First-principles data

* rhombohedral Ti32CuC12N16 (space group #155), no spin: r2SCAN enthalpy of formation -1.48 eV atom⁻¹
* Ni2SnSe2 (space group I4/mmm): r2SCAN+rVV10 enthalpy of formation -0.13 eV atom⁻¹
* CsCl-type TiFe: r2SCAN cell volume per atom 12.7 A^3/atom [measured: volume = 13.18 Å³/atom (diffraction)]
* orthorhombic CuNb29N50 (space group #38): r2SCAN ρ_calc 5.57 g/cm^3, decomposition energy (negative if stable) 82 meV per atom, crystal binding energy relative to isolated atoms 6.32 eV atom⁻¹, total DOS at the Fermi energy 0.23 per eV per atom
* orthorhombic Hf4GaC2 (space group #63): r2SCAN magnetic moment 0.00 μB per atom
* RbHf5Zr2N8 (space group P-6m2): r2SCAN enthalpy of formation -1.78 eV atom⁻¹
* MgHf2N3F (space group R-3m): HSE06 computed energy gap 2.18 eV
* GaAlO3 (space group Pna21): r2SCAN+rVV10 bulk modulus K 214 GPa
* hexagonal TiFeSb (space group #186): r2SCAN (remark: another defect is cheaper) formation energy of the most stable exchange antisite pair 1.60 eV
* (110) cubic Y2Ni2O7 surface (space group #227), no spin: r2SCAN+U surface energy σ 1.98 J/m²
* Ga5As3Te3 (space group P31m): r2SCAN G 31 GPa, Young modulus 77 GPa
* (10-12) hexagonal Hf5Sn3 surface (space group #193): r2SCAN surface energy σ 1.60 J/m²